Simulation summary

* tetragonal Cd₆S₃Se₂Te (P4/mmm), at 8 GPa: DFT (LDA) (remark: doubtful) DOS near EF (about ±0.4 eV) 0.165 states/eV per atom
* orthorhombic dinickel germanide (Pnma): PET-MAD-S 1.6 (machine-learned potential) volume 11.5 Å³ per atom
* trigonal ordered In₀.₂₅Ga₀.₇₅Se₀.₇₅S₀.₂₅ (P3m1), +4.5% uniaxial deformation along [11̄00]: r2SCAN+rVV10 calculated band-gap energy 0.72 eV
* β-TaNO (P2₁/c), +1% uniaxial deformation along [100]: HSE06@PBE calculated lowest direct bandgap 3.551 eV [lab value: unstrained TaNO (P21/c): smallest direct gap 2.67 eV (powder, optical)]
* Hf2Ga6C (Fm-3m): DFT (PBEsol) lowest ω_opt(Γ) (< 0 if imaginary) -179.9 cm-1
* Pd3Sn (Pm-3m), on the lattice of Ti3Sn: PET-OMat-S (machine-learned potential) G_VRH 39.14 GPa, VRH-averaged elastic modulus E 101.9 GPa, C11 129.4 GPa, C12 64.08 GPa, C44 44.15 GPa, Poisson's ratio (Hill) 0.302
* orthorhombic Li₈TiGeO₈ (Amm2): DFT (LDA) electron band mass 0.92 m_e
* hexagonal CaZrCo₁₀ (P6/mmm): DFT (PBE) ρ 7.425 g/cc, average nearest-neighbor distance 2.480 Å, a 4.840 Å, c-axis length 7.943 Å, average nearest-neighbor distance at the 18-coordinate Zr site 3.009 Å